Calculated properties

## CdPt2Ca2, (010)-cut slab, approx. thickness 9 Å, Au instead of the outermost Pt
HSE06 results
remark: doubtful
near-Fermi-level density of states (DOS, window half-width ≈ 0.2 eV): 0.314 states/eV per atom

## PdRh5Mn6(010) surface (Cmmm), 19.1 Å thin film
PBEsol results
surface energy σ: 2.24 J/m^2

## ordered InP0.8Sb0.2(100) surface (Imm2), 8.5 Å thin film
LDA results
valence band maximum below the vacuum level: 5.18 eV

## BiPdTi6 (Pm-3)
vdW-DF-cx results
near-Fermi-level density of states (DOS, window half-width ≈ 0.4 eV): 1.162 states/eV per atom

## Y4C5 (Pbam), B substituting for C (site 1 of 3), 1 in 20
AM05 results
remark: doubtful: it includes the strain energy of another functional's geometry
substitutional energy: 1.06 eV

## Ga3SeS2, atomically thin sheet
LDA results
remark: doubtful
conduction band minimum below the vacuum level: 4.14 eV

## Ga6Ni5(001) surface (Immm), 5.9 Å thin film
GAM results
near-Fermi-level density of states (DOS, window half-width ≈ 0.2 eV): 0.564 states/eV per atom

## W3Se5Te (Cm)
r2SCAN+D3(BJ) results
average bond length from Se to its 3 closest atoms: 2.534 Å

## sinoite (disilicon dinitride oxide), Au_Si, 1/16 substitution
BLYP results
remark: doubtful: it includes the strain energy of another functional's geometry
substitutional energy: 9.92 eV

## CrCuSr2O3S(100) surface (P4/nmm), 5.8 Å thin film
r2SCAN+rVV10 results
total magnetic moment per atom: 0.38 Bohr magnetons per atom

## Pd3Sb2(010) surface (Ibam), 10.9 Å thin film
r2SCAN results
near-Fermi-level density of states (DOS, window half-width ≈ 0.2 eV): 0.453 states/eV per atom

## ordered MgGe0.5Si0.5N2 (Pmn21), Bi_Si, 1/4 substitution
PBEsol results
net spin magnetic moment per cell: 0.926 μ_B
largest single-site spin moment (m_max): 0.199 μ_B

## Sc2SbTe (P4/mmm), (110) surface, 11.6 Å film
PBEsol results
workfunction: 3.74 eV

## ZrGaAl2 (I4/mmm), Zn substituting for Ga, 1 in 9
PET-MAD-S 1.6 (machine-learned potential) results
substitutional energy: 0.58 eV

## AgPdSrSi2(100) surface (I-4m2), 4.3 Å thin film
HSE06 results
calculated electronic band gap: 0.00 eV

## Ag2AuPt (Pmm2), V_Ag^{0} (next to 6 Ag, 4 Au and 2 Pt), simulation box of 32 atoms
r2SCAN+D3(BJ)-ATM+SOC results
near-Fermi-level density of states (DOS, window half-width ≈ 0.4 eV): 0.398 states/eV per atom

## Mn3Fe3Co (R3m), (11-20) surface, 4.9 Å film
MEAM (force field) results
remark: not the ground state
surface energy σ: 1.91 J/m^2

## Han purple (BaCuSi2O6) (I4/mmm), V_Si^{0}, vs. pure elements, 40 atoms/cell
PET-OMat-S+D3(BJ) (machine-learned potential) results
formation enthalpy: 11.39 eV

## LiGaSi2O6 (C2/c), Bi substituting for Si, 1 in 8
HSEsol results
calculated maximum gap around the Fermi energy: 2.897 eV
calculated E_LUMO − E_HOMO: 1.490 eV
net spin magnetic moment per cell: 1 μ_B
largest single-site spin moment (m_max): 0.265 μ_B

## GaAgP2Se6 (P-31c)
optPBE-vdW results
V/N: 25.0 A^3/atom
experiment: volume = 23.44 Å³/atom (diffraction)

## Cu2Pt3(0001) surface (R-3m), 10.8 Å thin film
N12 results
near-Fermi-level density of states (DOS, window half-width ≈ 0.2 eV): 0.760 states/eV per atom

## RuFeP2 (Pmc21)
r2SCAN results
heat of formation: -0.51 eV per atom

## GaNiTi4N2 (P-6m2)
BEEF-vdW results
near-Fermi-level density of states (DOS, window half-width ≈ 0.2 eV): 0.738 states/eV per atom

## Cd2MgSSe2(100) surface (Cmc21), 6.3 Å thin film
MACE-MPA-0+D3(BJ) (machine-learned potential) results
surface energy σ: 0.47 J/m^2